{"formula": "rhombohedral HfSe6Zr2", "sg": "R-3", "case": "two-dimensional crystal, number of layers: 1", "xc": "PBE+D3(BJ)", "cleavage energy Ecl [J m⁻²]": 0.4}
{"formula": "B4Fe2Mo", "case": "(001) thin film, roughly 12 Å in thickness, outermost Fe sites occupied by V", "xc": "GGA-PBEsol", "magnetization M [Bohr magnetons per atom]": 0.3}
{"formula": "trigonal Cd2SSe", "sg": "P3m1", "case": "substitutional phosphorus on the selenium site (P_Se), 1 in every 9 substituted", "xc": "GGA-PBE", "remark": "doubtful: it includes the strain energy of another functional's geometry", "substitutional energy [eV]": 2.1}
{"formula": "SnGeSi4O12", "sg": "C2", "xc": "SCAN", "remark": "doubtful", "harmonic mean of the directional hole effective masses [m₀]": 3.158}
{"formula": "trigonal Pb2SSe", "sg": "P3m1", "xc": "GGA-PBEsol", "lattice parameter a [Å]": 5.040, "lattice constant c [Å]": 6.019}
{"formula": "rock-salt CNb", "sg": "Fm-3m", "case": "(001) face, 17.9 Å thick", "measured": "CNb (Fm-3m): work function 4.1 eV", "xc": "GGA-PBE", "WF [eV]": 3.7}
{"formula": "D0c AlPt3", "xc": "GGA-PBEsol", "N(E) within ~0.4 eV of EF [states/eV per atom]": 0.526}
{"formula": "Zn2In3GaTe8", "sg": "C2", "xc": "HSEsol", "calculated Eg [eV]": 1.6}
{"formula": "monoclinic O4TaY", "sg": "P21", "measured": "O4TaY (P2/c): volume 12.22 Å³/atom (diffraction)", "xc": "MACE-MPA-0+D3(BJ) (machine-learned potential)", "V/N [Å3/atom]": 12}
{"formula": "monoclinic Ge2NiPt", "sg": "P21/c", "case": "(010) face, 8.9 Å thick", "xc": "GGA-PBEsol", "surface energy [J m⁻²]": 1.3}
{"formula": "CdZnO2", "sg": "P3m1", "case": "(11-20) surface, 10.1 Å film", "xc": "GGA-PBE", "ionization potential (IP) [eV]": 5.7}
{"formula": "Ga3Al3As3Bi2Sb", "sg": "Cm", "xc": "DFT-LDA", "calculated Eg [eV]": 0.0}
{"formula": "Hf2Sn2S3Te5", "sg": "Pm", "xc": "r2SCAN+D3(BJ)", "V/N [Å3/atom]": 29}
{"formula": "trigonal AlGaN2", "sg": "P3m1", "case": "(11-20) face, 6.3 Å thick", "xc": "GGA-PBEsol", "electron affinity [eV]": 3.7}
{"formula": "alpha-MnTe", "sg": "P63/mmc", "case": "(11-20) surface, 4.2 Å film", "xc": "SevenNet-l3i5 (machine-learned potential)", "remark": "not the ground state", "surface energy [J m⁻²]": 0.2}
{"formula": "rhombohedral Al2CS", "sg": "R3m", "case": "(11-20) face, 5.2 Å thick", "xc": "GGA-PBEsol", "ionization potential (IP) [eV]": 4.5}